Calculated properties

Calculations on In4AlGaP2Sb4 [P1] with r2SCAN yield a ρ_calc of 5.151 g/cc, an average nearest-neighbor distance ⟨dNN⟩ of 2.539 angstrom, a lattice constant a of 7.552 angstrom, a unit-cell parameter b of 7.591 angstrom, a c lattice constant of 7.596 angstrom and a mean interatomic distance between aluminum and its 4 nearest neighbouring atoms of 2.597 angstrom.
With r2SCAN, we obtain for Hf2VRh9 [P-3m1, No. 164] a ρ_calc of 12.73 g/cc, an average nearest-neighbor distance ⟨dNN⟩ of 2.686 angstrom, a lattice constant a of 5.476 angstrom, a c lattice constant of 6.698 angstrom, a mean interatomic distance between vanadium and its 12 nearest neighbouring atoms of 2.702 angstrom and a mean interatomic distance between hafnium and its 12 nearest neighbouring atoms of 2.755 angstrom.
With r2SCAN, we obtain for YNiC2 [Amm2, No. 38] a ρ_calc of 5.875 g/cc, an average nearest-neighbor distance ⟨dNN⟩ of 1.825 angstrom, a lattice constant a of 3.611 angstrom, a unit-cell parameter b of 4.489 angstrom, a c lattice constant of 5.984 angstrom and an average of the 14 shortest interatomic distances from the Y site of 2.782 angstrom. In experiments on it, a = 3.573, b = 4.508, c = 6.035 Å (orthorhombic CeNiC2-type, Amm2 setting, powder XRD, on the paper's own axes).
With r2SCAN, we obtain for TiSe2 [I41/amd] a ρ_calc of 4.961 g/cc, an average nearest-neighbor distance ⟨dNN⟩ of 2.520 angstrom, a lattice constant a of 5.085 angstrom, a c lattice constant of 10.66 angstrom and an average of the 3 shortest interatomic distances from the Se site of 2.538 angstrom. Experiment gives TiSe2 (hexagonal, P-3m1) a density of 5.26 g/cm³.
With PBEsol, we obtain for SrAl2H2 [P-3m1] a ρ_calc of 2.979 g/cc, an average nearest-neighbor distance ⟨dNN⟩ of 1.909 angstrom, a lattice constant a of 4.508 angstrom, a c lattice constant of 4.549 angstrom and an average first-shell bond length around the Al site of 1.729 angstrom. Experiment gives it a = 4.525, c = 4.721 Å (diffraction).
Calculations on CdGeN2 (cadmium germanium nitride) [R-3m, No. 166] with r2SCAN yield a ρ_calc of 5.392 g/cc, an average nearest-neighbor distance ⟨dNN⟩ of 1.869 angstrom, a lattice constant a of 3.660 angstrom, a c lattice constant of 16.97 angstrom and an average of the 2 shortest interatomic distances from the Ge site of 1.692 angstrom.
Calculations on BaPtSnSi2 [I4mm, No. 107] with r2SCAN yield a ρ_calc of 7.566 g/cc, an average nearest-neighbor distance ⟨dNN⟩ of 2.725 angstrom, a lattice constant a of 4.600 angstrom, a c lattice constant of 10.52 angstrom, a mean nearest-neighbor distance dNN(Sn) of 2.785 angstrom and a mean nearest-neighbor distance dNN(Si) of 2.470 angstrom.
With r2SCAN, we obtain for RbAgSi2 [P4/mmm, No. 123] a ρ_calc of 2.231 g/cc, an average nearest-neighbor distance ⟨dNN⟩ of 2.588 angstrom, a lattice constant a of 5.214 angstrom, a c lattice constant of 6.832 angstrom and an average first-shell bond length around the Si site of 2.072 angstrom.
Calculations on Mg2HgBN3 [P63/mmc, No. 194] with r2SCAN yield a ρ_calc of 5.057 g/cc, an average nearest-neighbor distance ⟨dNN⟩ of 1.805 angstrom, a lattice constant a of 3.704 angstrom, a c lattice constant of 16.70 angstrom and an average of the 3 shortest interatomic distances from the Hg site of 2.139 angstrom.
With r2SCAN, we obtain for LaNbAl4 [F-43m] a ρ_calc of 4.909 g/cc, an average nearest-neighbor distance ⟨dNN⟩ of 2.873 angstrom, a lattice constant a of 7.718 angstrom and an average of the 16 shortest interatomic distances from the La site of 3.237 angstrom.
With PBEsol, we obtain for Ti2RhPtGe2 [P-6m2, No. 187] a ρ_calc of 10.15 g/cc, an average nearest-neighbor distance ⟨dNN⟩ of 2.549 angstrom, a lattice constant a of 4.325 angstrom, a c lattice constant of 5.444 angstrom and an average of the 11 shortest interatomic distances from the Ge site of 2.727 angstrom.
With r2SCAN, we obtain for BiTaO4 (bismuth tantalate) [P2/c, No. 13] a ρ_calc of 9.426 g/cc, an average nearest-neighbor distance ⟨dNN⟩ of 2.007 angstrom, a lattice constant a of 5.275 angstrom, a unit-cell parameter b of 5.657 angstrom, a c lattice constant of 5.394 angstrom and an interaxial angle β in the conventional cell of 96.59 °. As measured, BiTaO4 (phase not stated) has a density of 9.149 g/cm³ (from XRD lattice parameters).
Calculations on BaSrGe [F-43m, No. 216] with r2SCAN yield a ρ_calc of 4.066 g/cc, an average nearest-neighbor distance ⟨dNN⟩ of 3.405 angstrom, a lattice constant a of 7.863 angstrom and an average of the 8 shortest interatomic distances from the Ge site of 3.405 angstrom.
Calculations on ZrMo2N [P4/nmm, No. 129] with r2SCAN yield a ρ_calc of 8.812 g/cc, an average nearest-neighbor distance ⟨dNN⟩ of 2.339 angstrom, a lattice constant a of 3.189 angstrom, a c lattice constant of 11.01 angstrom and an average first-shell bond length around the Mo site of 2.678 angstrom.
Calculations on TaTi2C [P63/mmc] with r2SCAN yield a ρ_calc of 8.386 g/cc, an average nearest-neighbor distance ⟨dNN⟩ of 2.329 angstrom, a lattice constant a of 2.998 angstrom, a c lattice constant of 14.69 angstrom and an average of the 3 shortest interatomic distances from the Ti site of 2.106 angstrom.
Calculations on RbH (rubidium hydride) [P63/mmc, No. 194] with r2SCAN yield a ρ_calc of 2.702 g/cc, an average nearest-neighbor distance ⟨dNN⟩ of 2.988 angstrom, a lattice constant a of 4.122 angstrom, a c lattice constant of 7.224 angstrom and an average of the 6 shortest interatomic distances from the Rb site of 2.988 angstrom. When RbH (rock-salt, Fm-3m) is measured, the density is 2.595 g/cm³.
With r2SCAN, we obtain for TiCuAl2 [P4mm] a ρ_calc of 4.672 g/cc, an average nearest-neighbor distance ⟨dNN⟩ of 2.611 angstrom, a lattice constant a of 2.962 angstrom, a c lattice constant of 6.699 angstrom and an average of the 12 shortest interatomic distances from the Cu site of 2.728 angstrom.
With r2SCAN, we obtain for HfNiBi [F-43m, No. 216] (+1.5% biaxial strain in the (110) plane) a ρ_calc of 12.18 g/cc, an average nearest-neighbor distance ⟨dNN⟩ of 2.682 angstrom, a shortest Ni nearest-neighbour distance of 2.681 angstrom, a longest Ni bond length in the first coordination shell of 2.726 angstrom and a lattice strain Δd/d0 of the (110) planes of -1.571 %.
Calculations on Ba5SrO2Se4 [C2/m, No. 12] with HSE06 yield a ρ_calc of 5.047 g/cc, an average nearest-neighbor distance ⟨dNN⟩ of 2.916 angstrom, a lattice constant a of 22.82 angstrom, a unit-cell parameter b of 4.258 angstrom, a c lattice constant of 8.012 angstrom and an interaxial angle β in the conventional cell of 108.4 °.
With r2SCAN, we obtain for TiW2 [I4/mmm] a ρ_calc of 14.44 g/cc, an average nearest-neighbor distance ⟨dNN⟩ of 2.711 angstrom, a lattice constant a of 3.163 angstrom, a c lattice constant of 9.554 angstrom and a minimum distance from W to any other atom of 2.676 angstrom.
Calculations on Zr3Au [P4/mmm, No. 123] with r2SCAN yield a ρ_calc of 9.060 g/cc, an average nearest-neighbor distance ⟨dNN⟩ of 3.031 angstrom, a lattice constant a of 3.243 angstrom, a c lattice constant of 8.204 angstrom and an average of the 14 shortest interatomic distances from the Zr site of 3.289 angstrom.
With HSE06, we obtain for MgY2SiO6 [I4/m] a ρ_calc of 5.360 g/cc, an average nearest-neighbor distance ⟨dNN⟩ of 1.901 angstrom, a lattice constant a of 5.214 angstrom, a c lattice constant of 7.436 angstrom and an average of the 12 shortest interatomic distances from the Y site of 2.630 angstrom.
Calculations on NbHfS4 [P-6m2, No. 187] with r²SCAN+D3(BJ) yield a ρ_calc of 5.302 g/cc, an average nearest-neighbor distance ⟨dNN⟩ of 2.514 angstrom, a lattice constant a of 3.429 angstrom, a c lattice constant of 12.30 angstrom and an average of the 6 shortest interatomic distances from the Nb site of 2.498 angstrom.
Calculations on TiTaMo2 [Pmmm] with r2SCAN yield a ρ_calc of 10.75 g/cc, an average nearest-neighbor distance ⟨dNN⟩ of 2.704 angstrom, a lattice constant a of 3.197 angstrom, a unit-cell parameter b of 4.363 angstrom, a c lattice constant of 4.661 angstrom and an average of the 8 shortest interatomic distances from the Mo site of 2.765 angstrom.